Simulation summary

HSEsol gives a freestanding sheet of MoSTe (bilayer, parallel stacking, S above a hollow site) a theoretical band gap of 0.3 eV. DFT-r2SCAN gives H2CaCdO2Cl2 [#156] (2/2 SL) a theoretical band gap of 3.5 eV. DFT-PBEsol predicts that CaBrCl [#216] (1/1 SL) has a theoretical band gap of 4.2 eV. rev-vdW-DF2 predicts that a freestanding sheet of MoTe2 has a theoretical band gap of 1.1 eV. DFT (LDA) gives a freestanding sheet of CdF2 (2L, parallel, top-layer F over bottom-layer Cd) a theoretical band gap of 3.2 eV. optB88-vdW gives ordered PdSi0.5Ge0.5 [#14] (2/2 SL) a theoretical band gap of 0.0 eV. PBE+D3(BJ) gives a freestanding sheet of Al2ZnS4 (2L, parallel, top-layer S over bottom-layer Al) a theoretical band gap of 0.0 eV. GW (G0W0 from PBE) gives GaLiSe2 [#164] a theoretical band gap of 1.4 eV. When GaLiSe2 (Pna21) is measured, the band gap is 3.66 eV (at 80 K, from the optical absorption edge, on a single crystal). LDA+SOC gives a sheet of Ga2TeSe (two layers, parallel, Te over Se) a theoretical band gap of 0.5 eV. GW (G0W0 from PBE) predicts that ordered Na0.5Li0.5Se [#194] has a theoretical band gap of 1.3 eV. DFT-PBE predicts that a freestanding sheet of GeC has a theoretical band gap of 2.1 eV. LDA (VWN) predicts that a freestanding sheet of Ce2TeI2 (parallel bilayer, I-on-I stacking) has a theoretical band gap of 0.0 eV.